First-principles data

Within r²SCAN, Ca5Pt2ICl(110) in I4/mcm is found to have a surface energy of 0.6 J/m².

TaBO4 in I41/amd was studied in the study of doping limits (r²SCAN, against HSE06's band edges), where its n-type doping limit (E_CBM − E_F) equals -0.03 eV.

Zn3Al in P63/mmc was studied in r²SCAN+rVV10, where its magnetic moment per atom equals 0.0 μB per atom.

Within r²SCAN+rVV10, TlCuS in Cmcm is found to have a magnetic moment per atom of 0.0 μB per atom.

ZrWSi in P4/nmm was studied in r²SCAN, where its cell volume per atom equals 17 A^3/atom.

Within r²SCAN, YPaO4 in R-3m is found to have a cell volume per atom of 13 A^3/atom.

Within r²SCAN, Mg3Ni20Si6 in Fm-3m is found to have a cell volume per atom of 12 A^3/atom.

Within r²SCAN+rVV10, TlIn2Ga2O6(AsO4) in R-3 is found to have a ΔE_f of -1.6 eV atom⁻¹.

The (010) surface of RbKCuVTe4 in P2/c was studied in r²SCAN+rVV10, where its surface energy equals 0.2 J/m².

FeRh3Zn2(0001) in P-3m1 was studied in r²SCAN, where its surface energy equals 2.2 J/m².

Within HSE06+D3, Cs8PbSn3Te12 in C2 is found to have a calculated minimum direct energy gap of 1.28 eV, a ρ_calc of 5.45 g cm⁻³ and a ΔE vs. competing phases of 40 meV per atom.

Within HSE, Ni2V2O7 in P-3 is found to have a calculated energy gap of 2.5 eV.

Within r²SCAN, LiScTe2 in P-3m1 is found to have a shear modulus G of 25 GPa and a modulus of elasticity of 62 GPa.

aluminum antimonide in P42/mnm was studied in r²SCAN+rVV10, where its cell volume per atom equals 31 A^3/atom. In experiments on AlSb (F-43m), the volume is 28.86 Å³/atom (diffraction).

SrScHf2N4(110) in Imma was studied in r²SCAN, where its surface energy equals 0.9 J/m².

Within r²SCAN+rVV10, BaCoGeO in P4/nmm is found to have a bulk modulus B of 100 GPa.

Mo20FeSi42 in Immm was studied in r²SCAN, where its largest site-resolved magnetic moment equals 1.93 Bohr magnetons, its J_s equals 0.00 T, its magnitude of the spin polarization at the Fermi level equals 0.00 % and its ferromagnetic stabilization energy relative to the lowest competing magnetic order equals -13 meV per magnetic atom.

Within r²SCAN, W2Si3 in I4/mmm is found to have a bulk modulus B of 236 GPa.

Within r²SCAN+rVV10, ordered Ac2Te0.5Se0.5S2 in P21/m is found to have a ρ_calc of 6.97 g cm⁻³, a ΔE vs. competing phases of 36 meV per atom and a cohesive energy of the solid of 5.69 eV atom⁻¹.

Within r²SCAN, Rb3GdSc2O6 in P6322 is found to have a cell volume per atom of 16 A^3/atom.

Within r²SCAN, silica sodalite (SiO2) is found to have a cell volume per atom of 20 A^3/atom. Experimentally, SiO2 (P3221) has a volume of 12.56 Å³/atom (diffraction).

Within r²SCAN, Al3BC3 in Imm2 is found to have a cell volume per atom of 10 A^3/atom.

NiInO3 in Pnma was studied in r²SCAN, where its ΔE_f equals -1.4 eV atom⁻¹.

Within HSEsol, LiMgOF in P4/mmm is found to have a cell volume per atom of 9 A^3/atom.